Calculated properties

Q: What does PET-OMat-S (machine-learned potential) give for Al4Hf3N8Zr (#164)?
A: The C44 is 120.0 GPa, the ω_max(Γ) of the simulation cell is 679.8 cm-1, the ΔH_mix relative to ZrAlN2 (P-3m1) and HfAlN2 (P-3m1) is -1.350 meV atom⁻¹, the Voigt-Reuss-Hill Poisson ratio ν_VRH is 0.222, the longitudinal wave speed cL in a polycrystal is 7.297 km/s and the vt (polycrystal) is 4.363 km/s.

Q: What does PBEsol give for a (100) slab of MgSeTe4Zn4 (#44) (8.7 Å film) (remark: doubtful: it includes the strain energy of another functional's geometry)?
A: The surface energy per unit area is 0.38 J m-2.

Task: estimate the LDA result for CaLi2RbSe4 (#8) (remark: doubtful).
Answer: density of states within about 0.4 eV of the Fermi energy 0.204 states/eV per atom

Q: What does AM05 give for a (100) slab of tetratantalum hafnium pentacarbide (#12) (18.2 Å film) (remark: doubtful: it includes the strain energy of another functional's geometry)?
A: The surface energy per unit area is 3.97 J m-2.

Task: estimate the PBEsol result for a neutral Ti-site vacancy (V_Ti) (15-fold site) in hexagonal pentatitanium trisilicide (32-atom cell, Si-rich).
Answer: formation energy E_f 2.50 eV

Task: estimate the optB86b-vdW result for a Sb dopant on a Se site (Sb_Se) in Se2Te2VW (#187) (1 in 8).
Answer: density of states within about 0.4 eV of the Fermi energy 0.457 states/eV per atom, near-EF spin polarization -13.02 %, cell spin magnetic moment 3.43 μ_B and max. atomic spin moment ms 0.878 μ_B

Q: What does PBE give for a (10-10) slab of GePdTi (#189) (9.6 Å film)?
A: The ⟨dNN⟩ is 2.568 Å, the film thickness (nucleus to nucleus) is 8.284 Å and the shortest interatomic distance is 2.452 Å.

Q: What does LDA give for the (11-20) surface of SnSi3 (R3m) (12.2 Å film, hydrogen-capped) (remark: doubtful: it includes the strain energy of another functional's geometry)?
A: The surface energy γ relative to the bulk crystal and gas-phase H2 is 0.059 J m-2.

Task: estimate the PBEsol result for Al2Ga2InSb5 (#160).
Answer: cell parameter a 4.397 Å, c-axis length 53.85 Å, mass density 5.067 g/cc, ⟨dNN⟩ 2.671 Å and shortest interatomic distance 2.642 Å

Task: estimate the LDA+U result for a (11-20) slab of delafossite copper indium oxide (#166) (5.0 Å film).
Answer: electron affinity (EA) 4.77 eV

Q: What does PBE give for AlGa2InSb4 (#25)?
A: The V/N is 31.6 Å³ per atom.

Q: What does HSE06 give for In substituting for Mn in a sheet of MnNiCl4 (25% In)?
A: The electron affinity (EA) is 4.05 eV.

Q: What does PBE give for a neutral Ga-site vacancy (V_Ga) (site 1 of 2) in Al2BGa2P5 (#8) (30-atom cell)?
A: The mean radial displacement of the defect's first coordination shell (positive outward) is -0.241 Å and the maximum change in position of a host atom is 0.273 Å.

Q: What does PBE give for a (11-20) slab of MoN4TaW2 (#156) (4.3 Å film)?
A: The density of states within about 0.2 eV of the Fermi energy is 0.470 states/eV per atom.

Task: estimate the PBE result for a (100) slab of FeNi3 (#139) (7.1 Å film).
Answer: density of states within about 0.2 eV of the Fermi energy 1.178 states/eV per atom, near-EF spin polarization -66.37 % and max. atomic spin moment ms 3.024 μ_B

Task: estimate the LDA result for chromium silicon tritelluride (#148).
Answer: max. atomic spin moment ms 3.458 μ_B
Experimentally, it has an ordered moment of 2.8 μB (rhombohedral van der Waals layered, single crystal, for Cr, 2 K, isothermal magnetization).